First-principles data

MgCd3Pb2O8 [R-3m]
functional: PET-OMat-S+D3(BJ) (machine-learned potential)
remark: without LO-TO splitting
highest-frequency Γ mode without LO–TO splitting: 559 1/cm

WNi2Al [P4/mmm]
functional: GGA-PBEsol
remark: without LO-TO splitting
highest-frequency Γ mode without LO–TO splitting: 325 1/cm

A15 Zr3Sn
functional: GGA-PBEsol
B_0: 112 GPa

ordered W0.75Mo0.25N [P3m1]
functional: AM05
DOS within ~0.2 eV of E_F: 0.625 states/eV per atom

OsP4 [C2221]
functional: SevenNet-0 (machine-learned potential)
B_0: 158 GPa

HfO2 [Pca21], +1% biaxial strain in the (100) plane
functional: SCAN+rVV10
cell volume per atom: 11.0 Å3/atom
measured: unstrained HfO2 (P21/c): volume = 11.53 Å³/atom (diffraction)

KCuTe [Cmcm]
functional: AM05
average electron effective mass: 0.45 m0

ZrTaC2 [P-3m1]
functional: r²SCAN
phonon resistivity ρ_ph perpendicular to c at T = 300 K: 37.73 uOhm cm
e-ph resistivity at 300 K (I ∥ c): 35.69 uOhm cm
electron-phonon interaction constant lambda: 0.806
electronic mean free path at T = 300 K: 5.171 nm

HfSeH2 [Pmn21], +2% uniaxial strain along [100]
functional: r²SCAN
remark: without LO-TO splitting
highest-frequency Γ mode without LO–TO splitting: 1368 1/cm

KIrSe2 [R-3m]
functional: GGA-PBEsol
average electron effective mass: 0.30 m0

Ge2NiCl6 [P-3]
functional: r2SCAN+rVV10
softest optical mode frequency at q = 0 (negative if unstable): 65.33 1/cm

CuIn2 [Fm-3m]
functional: r²SCAN
DOS within ~0.2 eV of E_F: 0.324 states/eV per atom
⟨v_F⟩: 13.15 10⁵ m/s
Hill shear modulus: 33.42 GPa
E_VRH: 85.96 GPa
C11: 109.2 GPa
C12: 45.87 GPa